Computed values

In2S2Se (C2), Br substituting for S (site 1 of 3), 25% Br
functional: PBE
lattice constant a: 12.26 Å
lattice constant b: 6.837 Å
lattice constant c: 7.420 Å
mean distance from the doped site to its 4 nearest neighbours: 3.157 Å
change in volume per atom: 9.964 %

InGaN2 (P3m1), under +1% of biaxial strain in the (0001) plane (on the ordered crystal's own axes)
functional: PBEsol
lattice constant a: 3.388 Å
lattice constant c: 5.468 Å

tetragonal BaFe2As2 (I4/mmm)
functional: PBE
remark: doubtful
lattice constant a: 3.972 Å
lattice constant c: 12.65 Å
density: 6.636 g/cm³
mean distance to the nearest neighbour: 2.547 Å
shortest distance between two atoms: 2.329 Å
experiment: a = 3.963, c = 13.022 Å (powder XRD)

Fe5Co2Pt2Ni (P2/m)
functional: PBEsol
lattice constant a: 6.296 Å
lattice constant b: 2.657 Å
lattice constant c: 7.282 Å
density: 11.75 g/cm³
mean distance to the nearest neighbour: 2.461 Å
β of the conventional cell: 101.0 °

CoPdNiSi6 (Imm2)
functional: r2SCAN
lattice constant a: 3.827 Å
lattice constant b: 5.585 Å
lattice constant c: 11.49 Å
density: 5.309 g/cm³
mean distance to the nearest neighbour: 2.326 Å
shortest distance between two atoms: 2.298 Å

NaSnP (P63mc)
functional: LDA
lattice constant a: 3.835 Å
lattice constant c: 11.38 Å
experiment: a = 3.882, c = 11.68 Å (298 K, powder XRD)

SiO2 (silica) (C2), phosphorus replacing oxygen (PO) (site 3 of 5), 1 in every 16 substituted
functional: PBEsol
lattice constant a: 7.593 Å
lattice constant b: 12.09 Å
lattice constant c: 5.028 Å
mean distance from the doped site to its 2 nearest neighbours: 2.227 Å
change in volume per atom: 0.210 %

NaYAsBr (P4/mmm)
functional: PBEsol
lattice constant a: 4.044 Å
lattice constant c: 5.974 Å